Fe8Pt4NiPd in Amm2, No. 38 | SevenNet-l3i5 (machine-learned potential) | E_f -0.08 eV per atom
InSnI3 (0001) surface in R-3, No. 148, 7.8 Å film | LDA | ionization energy 5.20 eV
GeBi2Se4 in R-3m, No. 166 | HSE12 | calculated bandgap energy 1.02 eV
Sc2WBiO8 in Cmmm, (010) surface, 3.4 Å film | WC | density of electronic states g(E) within roughly 0.2 eV on either side of the Fermi level 0.083 states/eV per atom
Na5H4F (1 0 0) surface in C2/m, No. 12, 9.7 Å film | r2SCAN+D3(BJ)-ATM | ionization energy 4.15 eV
Bi4Sb2Se4S2Te3 in P-1, No. 2 | rev-vdW-DF2 | hole eff. mass (directional harmonic avg.) 0.281 m0 | formation energy referenced to the P-1 phases of Bi6Se4S2Te3 and Sb6Se4S2Te3 -1.398 meV/atom
Ti2TaRuAl4 in Pmm2, No. 25, neutral antisite Ti on the Ta sublattice, 32-atom cell | HSE03 | density of electronic states g(E) within roughly 0.4 eV on either side of the Fermi level 0.532 states/eV per atom
LaYBi2 in R-3m, No. 166 | r2SCAN | density of electronic states g(E) within roughly 0.4 eV on either side of the Fermi level 0.124 states/eV per atom
ThSi2-type YSi2 in I41/amd | HSE06 | density of electronic states g(E) within roughly 0.4 eV on either side of the Fermi level 0.367 states/eV per atom
Pt2In3 in P-3m1, Ni substituting for In (11-fold site), 1 in 18 | PBEsol | density of electronic states g(E) within roughly 0.4 eV on either side of the Fermi level 0.352 states/eV per atom
SnGeS2Se2 in P21/m, No. 11, isolated sheet, 4 layers | HISS | ionization energy 6.64 eV
KAs4O6Br in P6/mmm, No. 191, neutral Br self-interstitial, 36-atom cell | r2SCAN | total spin magnetic moment of the cell 1 μB | maximum local spin moment 0.392 μB
Pb8S5Se3 in Cm, No. 8, Se-site Sb (site 3 of 3), 16.7% Sb | PBE0 (remark: doubtful: differences from other cells or methods may come from unequal k-meshes, smearings or other settings) | calculated max. energy gap near EF 0.685 eV
BaCaGa in P4/nmm, (101) surface, 8.6 Å film | PBEsol | mean nearest-neighbor separation 3.210 Å | vertical distance between the film's topmost and bottommost nuclei 6.889 Å | smallest interatomic separation 3.026 Å
V2Ru (10-10) surface in P-3m1, No. 164, 10.7 Å film | r2SCAN | surface energy σ 2.95 J m⁻²
Mo2C (1 1 0) surface in Pbcn, No. 60, 11.1 Å film | r2SCAN+SOC | vacuum work function 3.80 eV; vs observed: Mo2C (phase not stated): work function = 4.74 eV
Cd2Zn4S5Se in R3m, No. 160 | HSE06 | calculated max. energy gap near EF 1.648 eV | calculated E_LUMO − E_HOMO 1.648 eV
CsNaC2 in Pbcm, No. 57, neutral interstitial H, 32-atom cell, from the pure elements | PBEsol (remark: doubtful) | defect formation energy 1.28 eV
NbPd4 in I4/m, neutral Pd vacancy, 40-atom cell | HSE12s | density of electronic states g(E) within roughly 0.4 eV on either side of the Fermi level 0.530 states/eV per atom
Pt4Cu5 (0 0 1) surface in I4/mmm, No. 139, 7.6 Å film | r2SCAN | vacuum work function 5.21 eV
HfZr3S8 in R-3m, No. 166 | r2SCAN+D3(BJ) | hole eff. mass (directional harmonic avg.) 0.786 m0 | formation energy referenced to the R-3m phases of HfS2 and ZrS2 0.727 meV/atom
SrCoSi (1 0 0) surface in P4/nmm, No. 129, 3.9 Å film | LDA | density of electronic states g(E) within roughly 0.2 eV on either side of the Fermi level 0.747 states/eV per atom
NbMn2 in P63/mmc | r2SCAN | lattice constant a 4.782 Å | c-axis length 7.824 Å; vs observed: a = 4.88, c = 7.98 Å (C14 Laves, MgZn2-type, 100 K, single crystal XRD)
BaVS2O8 in R-3, No. 148, vanadium-site W, 1 in 4 | DD-RSH-CAM (remark: doubtful: the run may have ended in a false, metastable or unconverged electronic or spin state) | calculated max. energy gap near EF 3.376 eV | calculated E_LUMO − E_HOMO 0.000 eV
AuCu2In in I-4m2, Pt substituting for Au, 1 in 9 | SG4 (remark: doubtful: it includes the strain energy of another functional's geometry) | energy of substitution -0.55 eV
Ti6Fe3CoZn2 in I4mm, No. 107 | r2SCAN (remark: doubtful) | density of electronic states g(E) within roughly 0.4 eV on either side of the Fermi level 0.595 states/eV per atom | near-EF spin polarization 18.67 % | maximum local spin moment 1.631 μB
AgCdInSe3 (0 1 0) surface in Cm, No. 8, 6.4 Å film | HSE06 | calculated bandgap energy 1.96 eV
Ti3Ir (1 1 0) surface in Fm-3m, No. 225, 6.6 Å film | rMS-RPBEl (remark: doubtful: it includes the strain energy of another functional's geometry) | surface energy σ 2.05 J m⁻²
Fe2Ga2S5 in P-3m1, No. 164, isolated sheet, 2 layers | HSE06 (remark: not the ground state; doubtful: the cells may be in different spin or electronic states, so their differences needn't come from the stated change) | electron affinity χ 3.37 eV
chalcopyrite CdSnP2 in I-42d, No. 122, P-site Br, 1 in 16 | HISS | calculated max. energy gap near EF 1.016 eV | calculated E_LUMO − E_HOMO 1.016 eV; vs observed: undoped CdSnP2 (chalcopyrite, I-42d): band gap = 1.17 eV (direct, lowest interband transition A)
Ca3Pd2Ag in P4/mmm, No. 123, Ag-site Au, 1 in 4 | r2SCAN | density of electronic states g(E) within roughly 0.4 eV on either side of the Fermi level 0.375 states/eV per atom
Mo2ReSe6 in Cm | r2SCAN+SOC (remark: doubtful: it includes the strain energy of another functional's geometry) | E_f -0.53 eV per atom